Calculated properties

Formula, Space group, Case, Functional, Remark, Result, measured
RuNaRb2Br6, "I4/m, no. 87", -, r2SCAN+rVV10, the magnetic order is undecided, magnetic moment 0.00 μB per atom, -
AgRb5P2, "Immm, no. 71", -, DFT-r2SCAN, -, density 3.18 g/cm³; energy above competing phases 200 meV/atom; cohesive energy 1.83 eV/atom, -
Zr2Hf(1 1 1) surface, "Cmcm, no. 63", -, DFT-r2SCAN, -, work function 3.36 eV, -
SnGaCo2Ge, "P3m1, no. 156", -, DFT-r2SCAN, -, bulk modulus 140 GPa, -
Co8Si15As, "F-43m, no. 216", no spin, DFT-r2SCAN, -, formation energy -0.37 eV per atom, -
TiSb, P213, -, DFT-r2SCAN, -, volume 19.6 Å³ per atom, TiSb (P63/mmc): volume 22.91 Å³/atom (diffraction)
Mo2WNb2O14, "C2/c, no. 15", -, DFT-HSE06, -, computed band gap 3.34 eV, -
TiZr2Hf2C3N2, "P-6m2, no. 187", -, DFT-r2SCAN, -, volume 12.0 Å³ per atom, -
Ti2Mg3O7, "Cmc2_1, no. 36", -, DFT-r2SCAN, -, density 3.85 g/cm³; energy above competing phases 72 meV/atom; cohesive energy 5.99 eV/atom, -
GaCsS2-mC16, -, -, "an optimally tuned hybrid (PBE-based, with a spin-orbit correction)", -, "computed excess of the least direct gap over the band gap, by the optimally tuned hybrid 0.01 eV", -
YCa4SbTe4, "I4/m, no. 87", -, r2SCAN+rVV10, -, magnetic moment 0.00 μB per atom, -
SnZn2MgPN5(1 0 -1) surface, "P2_1, no. 4", -, r2SCAN+rVV10, -, surface energy 1.75 J/m², -
GaO2H, "R3m, no. 160", -, r2SCAN+rVV10, -, volume 8.7 Å³ per atom, "GaO2H (Pnma): volume 8.21 Å³/atom (303 K, diffraction)"
Cd4TeSe3, "Pmm2, no. 25", -, r2SCAN+rVV10, -, formation energy -0.67 eV per atom, -
Zr3B4Bi2, "P-6m2, no. 187", -, DFT-r2SCAN, -, density 8.12 g/cm³; cohesive energy 5.91 eV/atom; states at Fermi level 0.243 per eV per atom, -
NiTaB2, "Pnma, no. 62", -, DFT-r2SCAN, -, volume 9.5 Å³ per atom, volume 9.58 Å³/atom (diffraction)
EuZn7Ni8C32N32, "C2, no. 5", -, DFT-r2SCAN, -, volume 17.2 Å³ per atom, -
Be3Ti, "R-3m, no. 166", -, r2SCAN+rVV10, -, formation energy -0.24 eV per atom, -
Nb4MoTe4, I4/m, "(110) surface, slab: large", the study of adsorption in HSE06 (starting from r2SCAN's structures), at this coverage, adsorption energy of H by HSE06 0.59 eV; adsorption energy of OH by HSE06 -0.17 eV; adsorption energy of H less that of OH by HSE06 0.76 eV, -
Na2PdPtIn, P2/m, -, r2SCAN+rVV10, -, shear modulus 20 GPa; Young's modulus 53 GPa, -
Ga8Mg3As10, "P3m1, no. 156", -, DFT-r2SCAN, -, bulk modulus 65 GPa, -
Al7In3Sb10(0 4 1) surface, "C222, no. 21", -, r2SCAN+rVV10, -, surface energy 0.75 J/m², -
Ni4Li2GeSi, "Pmmn, no. 59", -, r2SCAN+rVV10, -, volume 10.6 Å³ per atom, -
MgLiOF, "P4/nmm, no. 129", -, DFT-r2SCAN, -, volume 8.8 Å³ per atom, -